crystal; symmetry; system; method; remark; calculated electronic band gap [eV]; observed
wolframite-type ScNbO4; P2/c; +1% biaxial strain in the (001) plane; r2SCAN0; -; 6.22; unstrained ScNbO4 (monoclinic wolframite-type, P2/c): band gap 4.8 eV (powder, UV-vis diffuse reflectance)
PbSnSSe; R3m; -; HSE; -; 0.27; -
Ag2HgZrTe4; I-42m; -; HSE; -; 0.84; -
Li3Sc3Ag3Al2Ga; Imm2; -; GGA-PBEsol; doubtful: the gap is so narrow that the bands may be crossed or inverted; 0.02; -
Zr4Ti4SiGe3; I4mm; -; HISS; -; 0.00; -
In5PAs4; I-4; -; GW (G₀W₀@HSE06); -; 0.59; -
Ga2TaAsO8; Cmmm; -; HSE; -; 2.98; -
IrRuCuAl; F-43m; -; SCAN; -; 0.00; -
ecandrewsite (zinc metatitanate); -; biaxially strained by +1.2% in the (0001) plane; PBEsol+DMFT; -; 3.94; unstrained ZnTiO3 (R-3): band gap 3.1 eV
dititanium nitride (Ti2N); R-3m; -; HISS; -; 0.00; -
NaCuHgSiS4; I-4; -; HSE; -; 1.82; -
MgZn5O6; P-3m1; -; HSEsol; -; 3.10; -
In4As3Sb; R3m; -1.5% biaxial strain in (0001), no Poisson relaxation; HSE; -; 0.00; -
Na3In2GaO6; P-31m; under uniaxial strain of -1% in the [0001] direction; LDA; -; 2.19; -
GeSiC2; R3m; -; HSE; -; 1.13; -
HP-Bi2O3; P31c; +1.6% biaxial strain in the (0001) plane, other dimensions held; HSE; -; 2.76; unstrained Bi2O3 (δ): band gap 2.75 eV (indirect)
WMo3Se8; P-6m2; under uniaxial strain of +0.75% in the [11-20] direction; r2SCANh; -; 1.40; -
CaNi4O8; R-3m; +0.5% biaxial strain in the (0001) plane; GGA-PBEsol; -; 0.00; -
ScHgZnAl; F-43m; -; TM; -; 0.00; -
Rb2NaTiOF5; I4mm; -; r2SCANh; -; 5.57; -
Mg2Ge2As3P; C2; -; HSE; -; 1.79; -
MgZn3Se4; P-43m; -; GLLB-SC; -; 2.76; -
Ni9CdIn2; P-3m1; -; GGA-PBEsol; -; 0.00; -
GdCuOSe; P4/nmm; -; HSEsol; -; 2.39; -
B3P2Sb; P3m1; biaxially strained by -1.5% in the (0001) plane; HSE; -; 0.65; -
CuAl4GaO8; R3m; -; GGA-PBEsol; -; 0.40; -
zinc blende beryllium selenide; F-43m; -; SCAN+rVV10; -; 3.05; band gap 4.2 eV
Cd3Mg2SeTe4; I-4m2; at 2 GPa; M06-SX; -; 2.15; -
BeZnHgTe3; Cc; -; HSE; -; 1.91; -
gallium monoxide (GaO); F-43m; -; PBEsol+D3; -; 0.00; -
ScPt2Al3; P6/mmm; -; HSE; -; 0.00; -
ScInN2; R-3m; +2.4% biaxial strain in the (0001) plane, other dimensions held; LDA; -; 1.75; -